Computed values

Bi3SbSe3Te3 in Cm, +3% biaxial strain in the (001) plane / HSE06@PBE / theoretical band gap 0.9 eV
tetragonal K₂SnCl₆ / MS2 / theoretical smallest direct gap 3.222 eV
trigonal GeSi₃C₃Sn in P3m1, #156 / optB86b-vdW / density of states within about 0.2 eV of the Fermi level 0.217 states/eV per atom
tetragonal KLiH₂S₂ in P-4m2, #115 / GGA-PBEsol / lowest optical phonon at the zone centre (negative if imaginary) -214.1 cm⁻¹
trigonal AlBNAs in P3m1, #156, under 5 GPa / HSE06@PBE / theoretical band gap 1.2 eV
Cu2InGaO4 in P-3m1 / PBE0 / theoretical smallest direct gap 3.825 eV
monoclinic Zn₂SO₄ in P2/c, #13, +1.5% biaxial strain parallel to (001), zero out-of-plane strain / PBE+D3(BJ) / hole mass (harmonic mean over directions) 0.682 m_e / energy relative to the unstrained cell 2.032 meV/atom / mean in-plane stress, positive in tension 1.896 GPa
monoclinic Hf₂ZrS₆ in C2/m, #12, (001) biaxial strain, ε = +3% / HSE06@PBE / theoretical band gap 1.9 eV
monoclinic NaCrO₂ in C2/m, #12, +1.5% [001] uniaxial strain / GGA-PBEsol / magnetic moment 0.0 μB/atom
As2S2Te in I41md / GGA-PBEsol / lattice constant a 7.941 Å / lattice constant c 8.581 Å / mean distance from the As site to its 4 nearest neighbours 2.565 Å
monoclinic Y₂GeO₅ in C2/c, #15, +2.4% biaxial strain parallel to (100), zero out-of-plane strain / GGA-PBEsol / theoretical band gap 4.0 eV
cubic HfVSi in F-43m, #216 / GGA-PBEsol (remark: doubtful: it includes the strain energy of another functional's geometry) / formation energy 0.4 eV/atom
alpha-Si3N4 in P31c, at 1.5 GPa / GFN1-xTB (tight binding) / volume 11 Å³/atom [lab value: Si3N4 (P31c) at ambient pressure: volume = 10.49 Å³/atom (diffraction)]
rock-salt LaN in Fm-3m, -1.2% uniaxial strain along [001] / DFT-LDA / volume 18 Å³/atom [lab value: unstrained LaN (Fm-3m): volume = 18.30 Å³/atom (diffraction)]
rhombohedral LiBiO₃ in R-3c, #167 / SevenNet-l3i5 (machine-learned potential) (remark: without LO-TO splitting) / highest zone-center phonon 603 cm-1
VGeO4 in Cmmm / GGA-PBEsol / density of states within about 0.2 eV of the Fermi level 0.511 states/eV per atom / spin polarisation near the Fermi level 90.03 % / largest spin moment on one atom 0.764 μB
TiPdNi2Si4 in Pm, -3% biaxial strain in the (001) plane / DFT-LDA / lattice constant a 5.470 Å / lattice constant b 2.865 Å / lattice constant c 6.555 Å / density 6.208 g/cm³ / mean distance to the nearest neighbour 2.344 Å / shortest distance from Ti to its first shell of neighbours 2.483 Å
tetragonal LuBi₂O₄Cl in P4/mmm, #123, (001) biaxial strain, ε = -1% / GGA-PBE / lattice constant a 3.816 Å / lattice constant c 9.101 Å / density 8.673 g/cm³ / mean distance to the nearest neighbour 2.390 Å / shortest distance from Lu to its first shell of neighbours 2.333 Å / longest distance from Lu to its first shell of neighbours 2.333 Å [lab value: unstrained LuBi2O4Cl (P4/mmm): a = 3.823, c = 8.856 Å (diffraction)]
W2Ag in Fmmm, +1.5% uniaxial strain along [100] / GGA-PBE / lattice constant a 3.244 Å / lattice constant b 4.395 Å / lattice constant c 13.99 Å / density 15.83 g/cm³ / mean distance to the nearest neighbour 2.732 Å / shortest distance from W to its first shell of neighbours 2.732 Å
trigonal CsInMo₂O₈ in P-3m1, #164 / WC / theoretical smallest direct gap 4.109 eV
monoclinic Ta₃NbCN₃ in Cm, #8, under 12 GPa / r²SCAN / longest distance from N to its first shell of neighbours 2.084 Å / change in volume -4.467 %
monoclinic HfSnTi₂O₈ in P2, #3 / r2SCAN0 / theoretical band gap 5.9 eV
rhombohedral Na₂TaNbO₆ in R3, #146, (0001) biaxial strain, ε = -1.5% / PBE0@PBE / theoretical smallest direct gap 7.009 eV
orthorhombic Ag₁₁CuSn₄ in Amm2, #38 / GGA-PBE / volume 19 Å³/atom
cubic W₂Co₉Ni₁₂B₆ in Fm-3m, #225 / GGA-PBE / volume 10 Å³/atom
trigonal Al₃PAsSb in P3m1, #156 / PET-OMat-S (machine-learned potential) / formation energy -0.4 eV/atom
orthorhombic Sn₂WTeS₈ in Pmm2, #25 / PET-OMat-S (machine-learned potential) (remark: doubtful: the cells may differ in a second way, such as a distortion that only some of them made, so their differences needn't come from the stated change) / volume 25 Å³/atom
Sc3Ga2Al3N8 in P3m1 / GGA-PBE / density 3.918 g/cm³ / mean distance to the nearest neighbour 1.967 Å / lattice constant a 3.291 Å / lattice constant c 21.12 Å / mean distance from the Sc site to its 4 nearest neighbours 2.062 Å
orthorhombic Zr₂SnGeO₈ in Cmm2, #35 / HSE / theoretical smallest direct gap 4.276 eV
cubic Ba₃SrTe₄ in Pm-3m, #221, -2% [110] uniaxial strain / MACE-MPA-0 (machine-learned potential) / energy relative to the unstrained cell 2.181 meV/atom / uniaxial stress, positive in tension -0.811 GPa
tetragonal OsTcO₆ in P4/mmm, #123, +0.5% [001] uniaxial strain / PET-OMAD-S (machine-learned potential) / volume 13 Å³/atom
tetragonal Ca₂CoAg in P4/mmm, #123, +2% biaxial strain parallel to (001), zero out-of-plane strain / GGA-PBEsol / density of states within about 0.2 eV of the Fermi level 1.067 states/eV per atom / mean Fermi velocity 2.542 10⁵ m/s / spin polarisation near the Fermi level -65.84 % / largest spin moment on one atom 1.064 μB / energy relative to the unstrained cell 4.485 meV/atom / mean in-plane stress, positive in tension 1.738 GPa